- orthorhombic Y4Pt3Ga [#25]: r2SCAN elastic shear modulus 32.1 GPa, elastic modulus 86.9 GPa, lateral contraction ratio ν 0.35, calculated density 9.33 g/cm^3, inverse volume compressibility 98.3 GPa, universal elastic anisotropy index 0.62
- PdAg3Au4 [I4/mmm]: r2SCAN elastic shear modulus 29.8 GPa, elastic modulus 83.3 GPa, lateral contraction ratio ν 0.40, calculated density 14.8 g/cm^3, inverse volume compressibility 136 GPa, universal elastic anisotropy index 1.0
- tetragonal Sr2Ca2Mg [#139]: r2SCAN elastic shear modulus 7.3 GPa, elastic modulus 19.1 GPa, lateral contraction ratio ν 0.31, calculated density 2.14 g/cm^3, inverse volume compressibility 16.9 GPa, universal elastic anisotropy index 9.9
- cubic NiRuCuGe [#216]: r2SCAN elastic shear modulus 69.4 GPa, elastic modulus 188 GPa, lateral contraction ratio ν 0.36, calculated density 10 g/cm^3, inverse volume compressibility 219 GPa, universal elastic anisotropy index 1.1
- tetragonal Ba2IrN2 [#139]: r2SCAN elastic shear modulus 29.3 GPa, elastic modulus 76.0 GPa, lateral contraction ratio ν 0.30, calculated density 7.28 g/cm^3, inverse volume compressibility 62.4 GPa, universal elastic anisotropy index 0.75
- tetragonal Rh5Sn7 [#107]: r2SCAN elastic shear modulus 60.7 GPa, elastic modulus 158 GPa, lateral contraction ratio ν 0.30, calculated density 9.46 g/cm^3, inverse volume compressibility 132 GPa, universal elastic anisotropy index 0.14
- orthorhombic ScPtSi [#62]: r2SCAN elastic shear modulus 67.1 GPa, elastic modulus 177 GPa, lateral contraction ratio ν 0.32, calculated density 8.95 g/cm^3, inverse volume compressibility 157 GPa, universal elastic anisotropy index 0.50
- orthorhombic Cu2NiO3 [#59]: r2SCAN+U elastic shear modulus 61.0 GPa, elastic modulus 158 GPa, lateral contraction ratio ν 0.29, calculated density 6.59 g/cm^3, inverse volume compressibility 116 GPa, universal elastic anisotropy index 0.95
- tetragonal Y4PdAl3 [#123]: r2SCAN elastic shear modulus 35.2 GPa, elastic modulus 90.8 GPa, lateral contraction ratio ν 0.29, calculated density 4.92 g/cm^3, inverse volume compressibility 71.8 GPa, universal elastic anisotropy index 1.5
- orthorhombic Ag3Sn [#44]: r2SCAN elastic shear modulus 23.0 GPa, elastic modulus 63.4 GPa, lateral contraction ratio ν 0.38, calculated density 9.66 g/cm^3, inverse volume compressibility 84.9 GPa, universal elastic anisotropy index 0.36; vs measured: Ag3Sn (Cu3Ti type (oP8), Pmmn): density 9.93 g/cm³; Ag3Sn (Pmmn): Young's modulus 75 GPa (nanoindentation)
- trigonal InTiSbO6 [#163]: r2SCAN elastic shear modulus 80.7 GPa, elastic modulus 210 GPa, lateral contraction ratio ν 0.30, calculated density 6.01 g/cm^3, inverse volume compressibility 171 GPa, universal elastic anisotropy index 0.19
- triclinic gadolinium pyrogermanate (Gd2Ge2O7) [#2]: r2SCAN elastic shear modulus 43.5 GPa, elastic modulus 116 GPa, lateral contraction ratio ν 0.34, calculated density 6.56 g/cm^3, inverse volume compressibility 116 GPa, universal elastic anisotropy index 1.3; vs measured: Gd2Ge2O7 (phase not stated): density 6.7 g/cm³
- rhombohedral V2Mo3 [#166]: r2SCAN elastic shear modulus 91.1 GPa, elastic modulus 243 GPa, lateral contraction ratio ν 0.33, calculated density 8.86 g/cm^3, inverse volume compressibility 243 GPa, universal elastic anisotropy index 0.67
- cubic Pb2LuAl3O8 [#224]: r2SCAN elastic shear modulus 52.7 GPa, elastic modulus 136 GPa, lateral contraction ratio ν 0.29, calculated density 6.38 g/cm^3, inverse volume compressibility 110 GPa, universal elastic anisotropy index 0.61
- OsOF4 [P21/c]: r2SCAN+rVV10 elastic shear modulus 11.5 GPa, elastic modulus 28.9 GPa, lateral contraction ratio ν 0.25, calculated density 5.90 g/cm^3, inverse volume compressibility 17.9 GPa, universal elastic anisotropy index 1.2
- cubic RaSr3F8 [#221]: r2SCAN elastic shear modulus 30.8 GPa, elastic modulus 80.2 GPa, lateral contraction ratio ν 0.30, calculated density 5.06 g/cm^3, inverse volume compressibility 68.0 GPa, universal elastic anisotropy index 0.02